formula, symmetry, case, expt., functional, result
Hf4AuGeN2, P-6m2, -, -, DFT (r2SCAN), phonon-limited in-plane resistivity ρab at 300 K 31.85 μΩ·cm; c-axis electron-phonon resistivity at 300 K 127.3 μΩ·cm; λe-ph 0.527; electronic MFP λe (T = 300 K) 5.205 nm
Mg2CdZnTe4, Pmm2, -, -, DFT-PBEsol, E_f -0.6 eV per atom
K2SiH6, P-3m1, -, -, DFT-PBEsol, static dielectric constant ε0 7
Hf2TiNbN4, P2/m, -, -, TM, E_f -1.7 eV per atom
In2Hf2O7, C2/m, -, -, DFT (LDA), theoretical band gap Eg 2.6 eV
MoWAl4, Cmmm, -, -, vdW-DF3-opt1, average volume per atom 15 Å3/atom
Cu2HgGeSe3Te, Cm, -, -, r2SCAN+SOC, average DOS within approximately ±0.4 eV of the Fermi level 0.106 states/eV per atom
Ag2ZnSiTe4, I-42m, -, -, DFT (r2SCAN), average volume per atom 30 Å3/atom
BaTlO6I, P312, -, -, SevenNet-0 (machine-learned potential), E_f -1.2 eV per atom
Cs2TeCl2Br4, I4/mmm, -, -, PET-OMat-S (machine-learned potential), E_f -1.3 eV per atom
In3Ga5P2As6, R3m, -0.8% biaxial strain in the (0001) plane, -, hybrid DFT (HSE06), average volume per atom 24 Å3/atom
VAsP, C2/m, -, -, DFT (LDA), average volume per atom 14 Å3/atom
TiTaCN, P31m, -, -, HSEsol, theoretical band gap Eg 0.0 eV
scheelite lutetium orthovanadate, -, -0.5% biaxial strain in the (110) plane, "unstrained LuVO4 (I41/amd): volume = 12.80 Å³/atom (298 K, diffraction)", DFT (r2SCAN), average volume per atom 11 Å3/atom
HfZr2MoN4, Pmmm, -, -, DFT-PBEsol, theoretical band gap Eg 0.0 eV
ZrTi2Pd3Si3, P3m1, -, -, DFT (r2SCAN), average volume per atom 17 Å3/atom
YGaF6, R-3, -, -, DFT (LDA), average volume per atom 13 Å3/atom
MgZrRuAu, P4mm, -, -, rSCAN, average DOS within approximately ±0.2 eV of the Fermi level 0.488 states/eV per atom; avg. Fermi velocity vF 4.828 10⁵ m/s
Ta2NbC3, Immm, -, -, DFT-PBEsol, bulk modulus 337 GPa
strontia, P6_3/mmc, on the lattice of BaO, unstrained SrO (Fm-3m): band gap = 5.7 eV, DFT (LDA), theoretical band gap Eg 2.0 eV
Ta2VN3, Cm, -, -, DFT-PBEsol, average volume per atom 10 Å3/atom
Lu3Zr, Pm-3m, -, -, DFT (r2SCAN), wavenumber of the lowest-lying optical phonon at the Brillouin zone centre (negative if imaginary) 92.38 cm^-1
Ti2CoAl3, R-3m, at 2 GPa, -, DFT (r2SCAN), average DOS within approximately ±0.2 eV of the Fermi level 0.840 states/eV per atom
HgZn3S2Se2, Pm, +3% uniaxial strain along [100], -, DFT (LDA), "E_strained − E_unstrained 6.613 meV/atom; uniaxial stress (+ tensile, − compressive) 3.262 GPa"